First-principles data

According to r2SCAN0, SbAs3Te6 (P21/m) (+2.4% biaxial strain in the (001) plane) has a calculated VBM–CBM gap of 1.43 eV.
At the GGA-PBEsol level, La2NiO4 (I4/mmm) (+1.5% uniaxial strain along [001]) (remark: not the ground state) shows a mean density of states in a window of roughly ±0.2 eV centred on EF of 0.282 states/eV per atom, a near-EF spin polarization of -65.16 % and a maximum spin magnetic moment on a single atom of 0.310 μB. As measured, unstrained La2NiO4 (P42/ncm) has an ordered moment of 1.7 μB (for Ni, roughly).
According to PET-OMat-S (machine-learned potential), Ni2Hf2SiGe3 (Amm2) has an E_form of -0.42 eV/atom.
At the rSCAN level, LaY5Sc2O12 (P1) (at 9 GPa) shows a calculated minimum direct energy gap of 5.234 eV.